Compound	Symmetry	Case	Functional	Remark	Calculated electronic band gap [eV]	observed
SnC2Si9	P3	+2% biaxial strain in the (0001) plane, other dimensions held	HSE06@PBE	-	1.12	-
lead telluride	P63/mmc	-	PBEsol	-	1.03	PbTe (cubic, Fm-3m): band gap = 0.31 eV (298 K)
LaLuSc2O6	P-3m1	-	HSE06	-	4.85	-
Mg3ZnO4	P3m1	-	HSE06	-	3.74	-
Ta3Mn3Sb2	Pmm2	+1.2% biaxial strain in the (010) plane	PBE	-	0.00	-
Cu2CaSnSe4	I-42m	-	PBEsol	-	0.31	-
Ba2SrTi3O9	Pm	+1.2% biaxial strain in the (001) plane	r2SCAN	-	2.23	-
HfNbN2	C2/m	-	WC	-	0.00	-
CdZn3S3Se	R3m	+3% biaxial strain in the (0001) plane	HSE06@PBE	-	2.22	-
potassium tantalate	Pm-3m	+3% uniaxial strain along [110]	GW (G0W0@PBE)	-	3.25	unstrained KTaO3 (perovskite, Pm-3m): band gap = 3.6 eV
La2FeAlO6	R-3	+1.5% biaxial strain in the (0001) plane	HSE06	not the ground state	3.58	-
SnCdSSe	-	ultrathin sheet, +0.8% biaxial strain in its plane	SCAN	-	0.91	-
zircon-type LuPO4	I41/amd	-	r2SCAN	-	6.87	optical gap = 8.6 eV (host exciton creation energy)
Ga5AlP5As	Cm	-	vdW-DF2	-	0.84	-
indium(I) sulfide	Pn-3m	-	HSE06+D4	-	0.00	-
Ge2SbAuTe5	P3m1	+1% biaxial strain in the (0001) plane	PBEsol	-	0.00	-
In2GaP2Sb	P3m1	-	HSE03	-	0.59	-
HfZr2TaTe8	P2/m	-	r2SCAN	-	0.00	-
SiSn	Cm	-1% biaxial strain in the (001) plane	PBE0	-	1.08	-
Al2B3N3P2	Cm	-	PBE	-	0.73	-
spinel hafnium(IV) nitride	-	-	r2SCAN	-	1.29	Hf3N4 (cubic (c-Hf3N4), I-43d): band gap = 1.8 eV
Zn4SSe2Te	P3m1	-	LDA	-	0.39	-
NiCuAl	P3m1	-	WC	-	0.00	-
Li2CdSiO4	C2221	+0.5% uniaxial strain along [001]	HSE06@PBE	-	4.43	-
FeCo2NiB2	Fmm2	-3% biaxial strain in the (100) plane	PBEsol	-	0.00	-
lanthanum yttrium oxide	P3m1	+3% uniaxial strain along [11-20]	PBE	-	4.06	-
SnGeSb4Te8	-	ultrathin sheet, -1% uniaxial strain along a shortest lattice vector	HSE03	-	0.70	-
K2TaNbO6	Amm2	-	GW (G0W0@PBEsol)	-	3.10	KTa0.5Nb0.5O3 (alloy): band gap = 3.6 eV
CsRbPb2I6	P4/mmm	-	PBE	-	1.27	-
3C-SiC	F-43m	+1.5% uniaxial strain along [110]	r2SCAN	-	1.60	unstrained SiC (cubic, F-43m): band gap = 2.39 eV (300 K)
NiClI	R3m	at 1 GPa	PBE+D3(BJ)	-	0.00	-
InGa3N3Sb	P3m1	-0.8% biaxial strain in the (0001) plane	LDA	-	0.00	-